DFT results

At the WC level, wurtzite LaN shows a calculated energy gap of 1.02 eV.
At the HISS+SOC level, Li2Ga2SeS3 (space group C2) shows a bulk elastic modulus of 49 GPa.
At the optB88-vdW level, MgCd2Se3 (space group Cc) shows a calculated energy gap of 1.11 eV.
At the r2SCAN level, Y4Te3S4 (space group C2/m) (+1.2% [100]/[010] shear strain) shows a calculated minimum direct band gap of 1.749 eV.
At the PBEsol level, SrCaCu2As2 (space group P-3m1) (remark: without LO-TO splitting) shows a maximum zone-center phonon frequency (no LO-TO splitting) of 221 cm⁻¹.
According to r2SCAN, CaYCo2Ge2 (space group P-3m1) (remark: doubtful: it relaxed to a cell whose proportions differ from the given one's by over 8%) has a DOS near E_F (about ±0.2 eV) of 0.877 states/eV per atom, a Voigt–Reuss–Hill shear modulus of 30.87 GPa, a Hill Young's modulus E_H of 82.83 GPa, an elastic tensor component C11 of 158.2 GPa, an elastic tensor component C12 of 101.6 GPa and an elastic tensor component C13 of 64.01 GPa.
According to PBEsol, SrAuSb (space group P-6m2) has a volume per atom of 27.4 Å^3/atom. Measurements on SrAuSb (P63/mmc) find a volume of 27.40 Å³/atom (diffraction).
At the PET-OMAD-S (machine-learned potential) level, SrCa3Rh (space group Pm-3m) shows a v_L (polycrystal) of 4.125 km s⁻¹, a transverse acoustic velocity v_T in polycrystalline form of 2.465 km s⁻¹ and a θ_D from elastic constants of 249.4 K.
At the TPSSh level, HfCl2 (space group R3m) shows a calculated energy gap of 1.38 eV.
According to SOGGA11, BaSiN2 (space group I-42d) (+2.4% (110) biaxial strain, out-of-plane dimension fixed) has a static dielectric constant of 50.1.
According to HSE06, BaCN2 (space group R-3m) (-0.5% biaxial strain in the (0001) plane) has a volume per atom of 20.3 Å^3/atom.
At the SCAN0 level, TiAs2O6H2 (space group P-3) (fixed TiAs2O6F2 cell) shows a calculated energy gap of 5.67 eV.
At the WC level, OsRuFe2P8 (space group C2/m) (remark: doubtful) shows a hole eff. mass (directional harmonic avg.) of 0.639 m0.
At the PET-MAD-S 1.6 (machine-learned potential) level, Ta2ZnC (space group R-3m) (remark: without LO-TO splitting) shows a maximum zone-center phonon frequency (no LO-TO splitting) of 670 cm⁻¹.
At the HSE06 level, Pt2AgAu5 (space group I4/mmm) (remark: without LO-TO splitting) shows a maximum zone-center phonon frequency (no LO-TO splitting) of 169 cm⁻¹.
According to PBEsol, MgBe5S2Te4 (space group P3m1) (-1.5% uniaxial strain parallel to [0001]) (remark: without LO-TO splitting) has a maximum zone-center phonon frequency (no LO-TO splitting) of 617 cm⁻¹.
According to PET-OMat-S (machine-learned potential), La2Ni2AlSi (space group P4mm) has a formation energy per atom of -0.59 eV/atom.
At the HSE06+D3(BJ) level, 2H-NbSe2 (space group P63/mmc) (+4.5% biaxial strain in the (0001) plane, other dimensions held) (remark: without LO-TO splitting) shows a maximum zone-center phonon frequency (no LO-TO splitting) of 287 cm⁻¹.
At the HISS level, AlCoIrNi (space group Pmmm) (remark: doubtful: it relaxed to a cell whose proportions differ from the given one's by over 8%) shows a net spin moment of 0.71 μB per atom.
At the PBEsol+D3(BJ)+SOC level, Li2Al2SeTe3 (space group C2) shows a calculated energy gap of 2.09 eV.
At the r²SCAN+D3(BJ)-ATM level, chalcopyrite CuGaSe2 (-0.8% uniaxial strain parallel to [100]) shows a calculated energy gap of 0.63 eV. Experiment gives unstrained CuGaSe2 (I-42d) a band gap of 1.68 eV (bulk).
According to MACE-MPA-0+D3(BJ) (machine-learned potential), BiInS3 (space group Cmc21) has a volume per atom of 26.7 Å^3/atom.
According to SCAN, Y2PtAu (space group P4/mmm) (remark: doubtful) has a DOS near E_F (about ±0.2 eV) of 0.608 states/eV per atom and an average electron speed at the Fermi level of 6.286 10⁵ m/s.
At the PBEsol level, Ba2CaB2SeS5 (space group Cm) shows a v_L (polycrystal) of 4.221 km s⁻¹, a transverse acoustic velocity v_T in polycrystalline form of 2.158 km s⁻¹ and a θ_D from elastic constants of 250.6 K.
According to HSE06, TiIn6 (space group Fm-3m) has a formation energy per atom of 0.01 eV/atom.
At the rVV10 level, ZrTaSnTe6 (space group P3m1) (remark: without LO-TO splitting) shows a maximum zone-center phonon frequency (no LO-TO splitting) of 209 cm⁻¹.
At the HSE06 level, ScCu2Al3 (space group P6/mmm) shows a calculated energy gap of 0.00 eV.
At the r2SCAN level, Ru3IrGa4 (space group Im-3m) shows a density of 11.84 g/cc, an average nearest-neighbour interatomic distance of 2.603 Å, a lattice parameter a of 6.010 Å, an average distance from Ir to its 8 nearest neighbors of 2.603 Å and an average distance from Ru to its 8 nearest neighbors of 2.603 Å.
According to PET-MAD-S 1.6 (machine-learned potential), BaMg4Sn2Si (space group P4/mmm) has a bulk elastic modulus of 44 GPa.
According to r²SCAN+D3(BJ)-ATM, ZnCdAl2I8 (space group P1) has a formation energy per atom of -0.89 eV/atom.
At the HSE06+D3 level, Sb2S2Se (space group R-3m) (at 2 GPa) shows a calculated minimum direct band gap of 0.742 eV. When Sb2S2Se (alloy, Pnma) is measured, the band gap is 1.42 eV (film, optical transmission).
At the r2SCAN level, K5AgO2Po (space group P4/mmm) shows a volume per atom of 30.5 Å^3/atom.